Computed values

r2SCAN run on Sc4Zn3AgSn4 in Imm2 (remark: without LO-TO splitting) finished: top zone-centre optical mode = 227 cm-1
PBEsol run on TiNb₂Rh₃ in P4/mmm finished: density of states within about 0.2 eV of the Fermi energy = 0.750 states/eV per atom, shear modulus (VRH average) = 81.38 GPa, Young's modulus (Voigt–Reuss–Hill average) = 218.8 GPa, C11 = 372.4 GPa, C12 = 129.3 GPa, C13 = 186.4 GPa
r2SCAN+rVV10 run on gold, +3% (111) biaxial strain finished: bulk resistivity × MFP, basal plane = 8.682 10⁻¹⁶ Ω m², out-of-plane (c-axis) ρλ product = 8.408 10⁻¹⁶ Ω m², average in-plane normal stress (+ tensile, − compressive) = 3.384 GPa
r2SCAN+D3(BJ) run on NbSnS4 in P2/m finished: calculated density = 4.316 g/cc, mean NN distance = 2.495 Å, mean separation ⟨d⟩ between tin and its 6 closest neighbors = 2.585 Å, mean separation ⟨d⟩ between niobium and its 6 closest neighbors = 2.485 Å
HSE06 run on CaCd₃O₄ in Pm3̄m (remark: doubtful: it includes the strain energy of another functional's geometry) finished: enthalpy of formation = -1.55 eV/atom
N12 run on lithium aluminum iodide in I4̄ (remark: doubtful: it relaxed to a cell whose proportions differ from the given one's by over 8%) finished: incompressibility = 2 GPa
r2SCAN run on platinum disulphide in Fd3̄m finished: lowest ω_opt(Γ) (< 0 if imaginary) = 94.41 cm-1
PBEsol run on Ga₇P₃As₃Sb in R3m finished: calculated electronic band gap = 0.00 eV
HSEsol run on Ti₄W in I4/m finished: volume = 16.5 Å3/atom
PET-OMat-S+D3(BJ) (machine-learned potential) run on MgCdPb₂P₄ in I4̄ finished: incompressibility = 53 GPa
r2SCAN+D3(BJ) run on PdNO₂F₆ in Cmmm, under 1.5 GPa pressure finished: lowest ω_opt(Γ) (< 0 if imaginary) = -31.64 cm-1
PBEsol+D3 run on BaCuGa3 in I4mm, on the lattice of BaCuSn3 finished: calculated electronic band gap = 0.00 eV
PET-OMAD-S (machine-learned potential) run on cubic strontium disilicide finished: volume = 22.8 Å3/atom [experiment: volume 23.04 Å³/atom (diffraction)]
PBEsol run on CuMg₂AlS₄ in I4̄ finished: C33 = 88.34 GPa, C44 = 35.86 GPa, Poisson's ratio from the Hill-averaged bulk and shear moduli = 0.347, longitudinal wave speed cL in a polycrystal = 6.158 km s⁻¹, transverse sound velocity vt of the polycrystalline aggregate = 2.982 km s⁻¹, Debye temperature (elastic) = 366.4 K
PBEsol run on Zr₄AuCu in I422 finished: lowest ω_opt(Γ) (< 0 if imaginary) = 84.95 cm-1
r2SCAN run on HgZn₅S₃Se₃ in P3m1 finished: volume = 22.2 Å3/atom